Calculated properties

Within HSE06, intermetallic Y2InCu3 in P4mm is found to have a calculated VBM–CBM gap of 0.00 eV.
the lithium nickel oxide Li2NiO2 in P-3m1 was studied in PBEsol+DMFT, where its calculated VBM–CBM gap equals 5.99 eV.
Within HSE06, InAlBSb3 in Cm is found to have a calculated VBM–CBM gap of 0.00 eV.
Within PBEsol, Ba2WO5 in Pnma (+1.2% uniaxial strain along [100]) is found to have a calculated VBM–CBM gap of 2.87 eV. Measurements on unstrained Ba2WO5 (Pnma) find a band gap of 3.9 eV (powder, UV-vis diffuse reflectance).